PBEsol+SOC gives In4TiSc3 in I4/mmm a computed band gap of 0.00 eV. LDA predicts that Al4Ga2N3As3 in Cm (+1.6% uniaxial strain along [100], other dimensions held) has a computed band gap of 0.00 eV. r²SCAN gives MgAg2SiO4 in I-42m a computed band gap of 1.22 eV. HSE06 predicts that ordered In0.75Ga0.125Al0.125P in R3m has a computed band gap of 1.45 eV. HSE06+D3(BJ) predicts that PtSn2S3Se3 in P3m1 (+2.4% uniaxial strain along [0001]) has a computed band gap of 0.88 eV. WC gives Ti3Si3Mo2Ru4 in I4/mmm a computed band gap of 0.00 eV. WC predicts that V4TaZr in F-43m has a computed band gap of 0.00 eV. HISS gives InAuSr in P-1 a computed band gap of 0.00 eV. DD-PBE0 gives CaS2 in I4/mcm a computed band gap of 2.27 eV. SCAN predicts that TiNb3Ru in R3m has a computed band gap of 0.00 eV. r²SCAN+SOC gives SnBe3S2Te2 in P3m1 (at 6 GPa) a computed band gap of 0.00 eV. PBEsol predicts that IrRuTiMg in F-43m (+2% biaxial strain in the (111) plane) has a computed band gap of 0.00 eV. LDA gives CS2 in R-3c (at 4 GPa) a computed band gap of 1.66 eV. r²SCAN predicts that NaPVO4 in I-4 (on the lattice of NaBVO4) (remark: doubtful: the run may have ended in a false, metastable or unconverged electronic or spin state) has a computed band gap of 0.00 eV. vdW-DF-cx predicts that PtNiO4 in P2/m has a computed band gap of 0.33 eV. HSE06 predicts that K2HgPbO4 in P2/m has a computed band gap of 1.37 eV. HSE06 gives Ti6ZrHf2CN2 in Cm a computed band gap of 0.00 eV. r²SCAN+SOC predicts that AgCuIn2Te4 in I-4 has a computed band gap of 0.25 eV. r²SCAN-L gives ordered Ta0.75Nb0.25 in Cmcm a computed band gap of 0.00 eV. rVV10 gives Bi2S2Se in R-3m (+1.6% uniaxial strain along [1-100]) a computed band gap of 0.49 eV. PBEsol+DMFT predicts that RhPt2Mg3 in P4/mmm has a computed band gap of 0.00 eV. PBEsol predicts that ordered Ba0.25Sr0.5Ca0.25S in Cmmm has a computed band gap of 2.07 eV. HISS gives Sc2PbGeO6 in R3 (on the lattice of PbSc2SnO6) a computed band gap of 4.01 eV. HSEsol predicts that D022 Ni3V (+1.5% biaxial strain in the (001) plane) has a computed band gap of 0.00 eV. DD-r²SCANH gives Mg2HgZn2Te5 in R3m (+2.25% shear strain between [0001] and [11-20]) a computed band gap of 1.74 eV. optB86b-vdW gives HgAg2SiSe3Te in Cm (+1.5% biaxial strain in the (001) plane) a computed band gap of 0.00 eV. HSE06 predicts that Nb3WCN2 in Imm2 has a computed band gap of 0.00 eV. HSE06 gives PbAuCsTe2 in Cmme (on the lattice of CsAuCdTe2) a computed band gap of 0.57 eV. PBEsol+D3(BJ) gives InSrCsI6 in P312 a computed band gap of 1.84 eV. r²SCAN predicts that WTiCN in I41md has a computed band gap of 0.00 eV. B3LYP predicts that ordered Mg0.5Zn0.5S in P3m1 (at 2 GPa) has a computed band gap of 4.07 eV. r²SCAN0 predicts that Ag2GeS3 in Cc has a computed band gap of 2.64 eV. In experiments on Ag2GeS3 (Cmc21), the band gap is 2.04 eV (powder, UV-vis diffuse reflectance).